{"compound": "tetragonal In₅AlN₆", "space_group": "P4̄m2, no. 115", "method": "PBE+D3(BJ)", "remark": "doubtful: it includes the strain energy of another functional's geometry", "formation enthalpy [eV atom⁻¹]": -0.2}
{"compound": "tetragonal potassium metaniobate", "system": "+1.6% [100] uniaxial strain", "method": "CHGNet 0.3.0+D3(BJ) (machine-learned potential)", "average volume per atom [Å³/atom]": 13, "experiment": "unstrained KNbO3 (P4mm): volume = 12.98 Å³/atom (diffraction)"}
{"compound": "monoclinic ZrSiO₄ (zirconium(IV) silicate)", "space_group": "P2₁/c, no. 14", "method": "PBEsol", "remark": "doubtful", "hole eff. mass (directional harmonic avg.) [m_e]": 2.241}
{"compound": "tetragonal TiWCr₂C₂", "space_group": "P4mm, no. 99", "method": "PBE", "remark": "doubtful: it includes the strain energy of another functional's geometry", "formation enthalpy [eV atom⁻¹]": -0.3}
{"compound": "cubic PrYAl₄", "space_group": "F4̄3m, no. 216", "method": "PBE", "electronic density of states near the Fermi level (within about 0.2 eV) [states/eV per atom]": 1.712, "near-E_F spin polarization [%]": 61.32, "maximum local spin moment [μ_B]": 2.031}
{"compound": "tetragonal ordered Cd₀.₂Mg₀.₈O", "space_group": "I4̄m2, no. 119", "system": "-0.8% isotropic strain within the (001) plane", "method": "SCAN", "strain energy [meV atom⁻¹]": 0.496, "mean in-plane stress (negative in compression) [GPa]": -0.695}
{"compound": "cubic niobium-three-tin", "method": "PBEsol", "formation enthalpy [eV atom⁻¹]": -0.2, "experiment": "NbSn0.3333 (alloy, Pm-3n): formation enthalpy = -21.59 kJ/mol, or -0.1678 eV/atom (298 K, Knudsen effusion mass spectrometry at high temperature)"}
{"compound": "trigonal ZrHf₂SSe₅", "space_group": "P3m1, no. 156", "system": "[0001] axis strained by +1%, remaining dimensions unchanged", "method": "r2SCAN+rVV10", "strain energy [meV atom⁻¹]": 0.266, "uniaxial tensile stress (negative in compression) [GPa]": 0.336}
{"compound": "FeCo2Ni", "space_group": "P-6m2", "method": "r²SCAN", "net magnetic moment μ [μ_B/atom]": 1.8}
{"compound": "zinc-blende gallium bismide", "method": "PBE+D3", "calculated band gap [eV]": 0.0}
{"compound": "In3Ga2P3As2", "space_group": "Imm2", "system": "-0.75% biaxial strain in the (010) plane", "method": "LDA", "maximum distance from As to its first-shell neighbors [Å]": 2.572, "lattice strain perpendicular to the (010) planes [%]": 0.518}
{"compound": "zinc-blende carborundum", "system": "-2.4% [001] uniaxial strain", "method": "LDA", "hole eff. mass (directional harmonic avg.) [m_e]": 0.522, "experiment": "unstrained SiC (3C, F-43m): hole mass = 0.45 m_e"}
{"compound": "rhombohedral AgSbTi₂O₆", "space_group": "R3, no. 146", "system": "-0.75% isotropic strain within the (0001) plane", "method": "LDA+U", "remark": "doubtful: it relaxed to a cell whose proportions differ from the given one's by over 8%", "electron effective mass [m_e]": 1.17}
{"compound": "Hf4TiN5", "space_group": "C2/m", "system": "+3% shear strain between [010] and [001]", "method": "PET-OMAD-S (machine-learned potential)", "strain energy [meV atom⁻¹]": 6.195, "σ_shear [GPa]": 5.964}
{"compound": "tetragonal Ta₂VO₆", "space_group": "P4₂/mnm, no. 136", "system": "magnetic ordering: ferromagnetic", "method": "PBEsol", "calculated band gap [eV]": 0.0}
{"compound": "InTaO4", "space_group": "P2/c", "system": "on the lattice of GdTaO4", "method": "HSE03", "calculated band gap [eV]": 4.2}